According to DFT-PBEsol, Ta2CN (No. 156) (remark: without LO-TO splitting) has a maximum zone-center phonon frequency (no LO-TO splitting) of 689 cm-1.
At the rev-vdW-DF2 level, rhombohedral graphite (C) (No. 166) (at 1.5 GPa) (remark: doubtful: the k-mesh, or the interpolation on it, may be too coarse; without LO-TO splitting) shows a maximum zone-center phonon frequency (no LO-TO splitting) of 1564 cm-1. As measured, C (diamond, Fd-3m) at ambient pressure has a highest zone-centre phonon of 1332.3 cm⁻¹ (triply degenerate, only first-order mode, Raman).
At the DFT-PBEsol level, Al5P2As2Sb (No. 160) (at 3 GPa) (remark: without LO-TO splitting) shows a maximum zone-center phonon frequency (no LO-TO splitting) of 463 cm-1.
According to DFT-r2SCAN, HgBa2Te2F2 (No. 115) (remark: without LO-TO splitting) has a maximum zone-center phonon frequency (no LO-TO splitting) of 244 cm-1.
At the rVV10 level, Zn2SCl2 (No. 164) (remark: without LO-TO splitting) shows a maximum zone-center phonon frequency (no LO-TO splitting) of 270 cm-1.
At the DFT-r2SCAN level, HfCdO3 (No. 148) (remark: without LO-TO splitting) shows a maximum zone-center phonon frequency (no LO-TO splitting) of 655 cm-1.
At the DFT-r2SCAN level, Sn5Ge4Si (No. 44) (remark: without LO-TO splitting) shows a maximum zone-center phonon frequency (no LO-TO splitting) of 345 cm-1.
At the DFT-PBEsol level, HfTa3Cr8 (P-4m2) (remark: without LO-TO splitting) shows a maximum zone-center phonon frequency (no LO-TO splitting) of 412 cm-1.
According to DFT-r2SCAN, Cd2Be3STe4 (R3m) (remark: without LO-TO splitting) has a maximum zone-center phonon frequency (no LO-TO splitting) of 493 cm-1.
At the DFT-PBEsol level, Cs6OS2 (No. 164) (remark: without LO-TO splitting) shows a maximum zone-center phonon frequency (no LO-TO splitting) of 242 cm-1.
At the DFT-PBEsol level, ZnAuLaP2 (No. 156) (remark: without LO-TO splitting) shows a maximum zone-center phonon frequency (no LO-TO splitting) of 282 cm-1.
At the DFT-r2SCAN level, CdPt4Ba (No. 216) (+2% biaxial strain in the (001) plane, other dimensions held) (remark: without LO-TO splitting) shows a maximum zone-center phonon frequency (no LO-TO splitting) of 175 cm-1.
According to vdW-DF3-opt2, B1 InSe (remark: without LO-TO splitting) has a maximum zone-center phonon frequency (no LO-TO splitting) of 94 cm-1. In the lab, InSe (γ (3R), R3m) shows a highest zone-centre phonon of 225 cm⁻¹ (single crystal, A1 nonpolar mode, Raman scattering).
According to MACE-MPA-0 (machine-learned potential), PbTe (No. 194) (-2.4% biaxial strain in the (11-20) plane) (remark: without LO-TO splitting) has a maximum zone-center phonon frequency (no LO-TO splitting) of 100 cm-1. Experimentally, unstrained PbTe (Fm-3m) has a highest zone-centre phonon of 31.69 cm⁻¹ (300 K, zone-centre TO phonon).
At the PET-OMat-S (machine-learned potential) level, W2MoGeC4 (P3m1) (-1% biaxial strain in the (11-20) plane) (remark: without LO-TO splitting) shows a maximum zone-center phonon frequency (no LO-TO splitting) of 716 cm-1.
At the DFT-PBEsol level, TaAl2C3 (No. 164) (remark: without LO-TO splitting) shows a maximum zone-center phonon frequency (no LO-TO splitting) of 667 cm-1.
At the DFT-HSE06 level, SnAgLi2 (No. 216) (remark: without LO-TO splitting) shows a maximum zone-center phonon frequency (no LO-TO splitting) of 334 cm-1.
At the DFT-r2SCAN level, ZnHgSeTe (No. 24) (at 8 GPa) (remark: without LO-TO splitting) shows a maximum zone-center phonon frequency (no LO-TO splitting) of 261 cm-1.
At the r²SCAN+D3(BJ)-ATM level, high-temperature hexagonal Al2BaO4 (+5.4% shear strain between [1-100] and [0001]) (remark: without LO-TO splitting) shows a maximum zone-center phonon frequency (no LO-TO splitting) of 952 cm-1.
At the DFT-r2SCAN level, NaRbGe2H6 (No. 6) (on the lattice of KNaGe2H6) (remark: without LO-TO splitting) shows a maximum zone-center phonon frequency (no LO-TO splitting) of 1851 cm-1.
According to SevenNet-l3i5 (machine-learned potential), Mo3Co (No. 71) (+1% uniaxial strain along [001], other dimensions held) (remark: without LO-TO splitting) has a maximum zone-center phonon frequency (no LO-TO splitting) of 216 cm-1.
At the DFT-HSE06 level, Sn2NbBa3O9 (No. 164) (remark: without LO-TO splitting) shows a maximum zone-center phonon frequency (no LO-TO splitting) of 720 cm-1.
According to DFT-r2SCAN, Ba3Pd3Zn3GaSi2 (Cm) (remark: without LO-TO splitting) has a maximum zone-center phonon frequency (no LO-TO splitting) of 308 cm-1.
According to r²SCAN+D3(BJ), Se (No. 12) (at 3 GPa) (remark: without LO-TO splitting) has a maximum zone-center phonon frequency (no LO-TO splitting) of 388 cm-1. As measured, Se (P3221) at ambient pressure has a highest zone-centre phonon of 237 cm⁻¹ (Raman-active A1 mode).
At the DFT-r2SCAN level, Cu2ZnSnS3Se (P1) (+2% uniaxial strain along [010]) (remark: without LO-TO splitting) shows a maximum zone-center phonon frequency (no LO-TO splitting) of 330 cm-1.
At the DFT-PBEsol level, CuBiSeO (No. 129) (-1.5% biaxial strain in the (001) plane) (remark: without LO-TO splitting) shows a maximum zone-center phonon frequency (no LO-TO splitting) of 436 cm-1.
According to DFT (LDA), rhombohedral Bi2Se3 (remark: without LO-TO splitting) has a maximum zone-center phonon frequency (no LO-TO splitting) of 180 cm-1. Measurements on Bi2Se3 (R-3m) find a highest zone-centre phonon of 172.5 cm⁻¹ (Raman).
At the DFT-HSE06 level, delafossite AlCuO2 (No. 166) (remark: without LO-TO splitting) shows a maximum zone-center phonon frequency (no LO-TO splitting) of 773 cm-1. Experimentally, it has a highest zone-centre phonon of 767 cm⁻¹ (delafossite, powder, Raman spectroscopy).
At the DFT-PBEsol level, AuK4I2Cl (No. 10) (remark: without LO-TO splitting) shows a maximum zone-center phonon frequency (no LO-TO splitting) of 139 cm-1.
According to rVV10, MoVS4 (No. 38) (remark: without LO-TO splitting) has a maximum zone-center phonon frequency (no LO-TO splitting) of 391 cm-1.
According to DFT-r2SCAN, CrHf2N3 (No. 71) (remark: without LO-TO splitting) has a maximum zone-center phonon frequency (no LO-TO splitting) of 648 cm-1.
According to DFT-HSE06, Pt2HfLaGe2 (No. 164) (remark: without LO-TO splitting) has a maximum zone-center phonon frequency (no LO-TO splitting) of 220 cm-1.